Computed values

Within HISS, tetragonal WZnAl₂ intermetallic (I4̄m2, no. 119) (external pressure of 5 GPa) is found to have a volume of 14 Å³/atom.
orthorhombic K₃TaS₂Se₂ (Fmm2, no. 42) was studied in GGA-PBEsol, where its volume equals 30 Å³/atom.
Within r²SCAN, tetragonal BaMnGa₂Ge (barium manganese gallium germanide) (P4/mmm, no. 123) ((100) plane strained biaxially by -1.2%) is found to have a lattice constant c of 4.582 Å, a density of 6.593 g/cm³, a mean distance to the nearest neighbour of 2.514 Å, a shortest distance from Ba to its first shell of neighbours of 3.275 Å, a longest distance from Ba to its first shell of neighbours of 3.334 Å and a strain normal to the (100) plane of 0.250 %.
Within GGA-PBEsol, monoclinic MnCoP₄ (manganese cobalt phosphide) (P2/m, no. 10) (lattice fixed to that of MnRuP₄) is found to have a lowest optical phonon at the zone centre (negative if imaginary) of 178.8 cm⁻¹.
Within rev-vdW-DF2, hexagonal La₂Pd₂GeAs (P6̄m2, no. 187) (external pressure of 4 GPa) is found to have a computed band gap of 0.0 eV.
As measured, Zn2GeO4 (R-3) has a highest zone-centre phonon of 802 cm⁻¹ (micro-Raman). Zn2GeO4 (I-42m) was studied in r2SCAN+D3(BJ)-ATM (remark: without LO-TO splitting), where its highest zone-center phonon frequency equals 760 cm-1.
orthorhombic YPd intermetallic (Cmcm, no. 63) (uniaxially strained by +2.4% along [010]) was studied in MEAM (force field), where its lowest optical phonon at the zone centre (negative if imaginary) equals 37.80 cm⁻¹.
NaAgCaSnS4 (I-4) was studied in vdW-DF3-opt2, where its volume equals 27 Å³/atom.
tetragonal Pt₅Au intermetallic (P4/mmm, no. 123) was studied in TPSS, where its computed band gap equals 0.0 eV.
cubic Pt₃Tl intermetallic (Pm3̄m, no. 221) was studied in DFT-LDA, where its computed band gap equals 0.0 eV.
tetragonal CdBe₄Te₅ (cadmium beryllium telluride) (I4̄m2, no. 119) was studied in HSE, where its computed smallest direct gap equals 2.522 eV.
monoclinic cadmium pyroantimonate (C2/m, no. 12) was studied in Hartree-Fock, where its elastic Debye temperature equals 316.5 K.